formula & space group & system & functional & remark & result & lab value \\
\hline
rhombohedral Zn$_{7}$S$_{4}$Te$_{3}$ & R3m, #160 & - & vdW-DF3-opt1 & doubtful: the gap is so narrow that the bands may be crossed or inverted & theoretical band gap 0.05 eV & - \\
tetragonal Ti$_{4}$SnGeAs$_{2}$Te$_{4}$ & I$\bar{4}$2m, #121 & - & DFT (LDA) & - & formation energy from the elements -0.61 eV atom⁻¹ & - \\
triclinic In$_{2}$AlGaTe$_{6}$ & P1, #1 & - & DFT-PBEsol & - & directionally averaged hole effective mass (harmonic mean) 0.207 m_0 & - \\
hexagonal HfNi$_{6}$Al & P$\bar{6}$m2, #187 & - & DFT-r2SCAN & - & electronic DOS in a window of about ±0.2 eV centered on the Fermi energy 0.932 states/eV per atom & - \\
NbNi2Cu & P4/mmm & - & DFT (LDA) & - & electronic DOS in a window of about ±0.2 eV centered on the Fermi energy 1.059 states/eV per atom; mean Fermi velocity ⟨v$_{F}$⟩ 2.720 10⁵ m/s & - \\
monoclinic Hf$_{2}$TiNbN$_{4}$ & P2/m, #10 & - & optB86b-vdW & doubtful: it includes the strain energy of another functional's geometry & formation energy from the elements -1.76 eV atom⁻¹ & - \\
tetragonal CuMn$_{2}$InS$_{4}$ & I$\bar{4}$2m, #121 & - & DFT-HSE06 & - & theoretical E$_{g}$ (direct) 2.395 eV; highest spin magnetic moment among all atomic sites 4.427 Bohr magnetons & - \\
chalcostibite CuSbS$_{2}$ & - & biaxial ε$_{∥}$ = -1.5%, (001) plane & DFT-r2SCAN & - & average volume per atom 20.6 Å^3/atom & unstrained CuSbS2 (Pnma): volume = 20.70 Å³/atom (diffraction) \\